Simulation summary

With GGA-PBEsol, we obtain for PtO (platinum(II) oxide) (P4_2/m) a density of electronic states g(E) within roughly 0.4 eV on either side of the Fermi level of 0.374 states/eV per atom.

Calculations on Au1 Ru1 Sr2 Zn6 (C2/m) with r²SCAN yield a mass density of 6.481 g/cm^3, a mean NN distance of 2.613 Å, a unit-cell parameter a of 11.26 Å, a b-axis length of 6.624 Å, a c of 6.984 Å and a conventional unit cell angle β of 121.7 degrees.

With HSE06, we obtain for Ag1 Au3 Hg10 Mg2 (Cm) (on the lattice of Mg2AgAu3Zn10) (remark: doubtful) a density of electronic states g(E) within roughly 0.4 eV on either side of the Fermi level of 0.206 states/eV per atom.

Calculations on Ti2RuAl2 (R3m) with GGA-PBEsol yield a cell volume per atom of 16 Å3/atom.

Calculations on Ag1 Au6 Ta1 (C2/m) with r²SCAN yield a density of electronic states g(E) within roughly 0.2 eV on either side of the Fermi level of 0.346 states/eV per atom.

With HISS, we obtain for Au8 Ta1 Zr3 (Immm) a density of electronic states g(E) within roughly 0.4 eV on either side of the Fermi level of 0.337 states/eV per atom.

With HSE06, we obtain for C2 Nb3 Sn2 Ti1 (P3m1) an E_f of -0.6 eV atom⁻¹.

Calculations on AuCl3 (gold(III) chloride) (P2_1/c) (-0.5% uniaxial strain along [100]) with r2SCAN+D3(BJ) yield a cell volume per atom of 26 Å3/atom. As measured, unstrained AuCl3 (P21/c) has a volume of 26.81 Å³/atom (diffraction).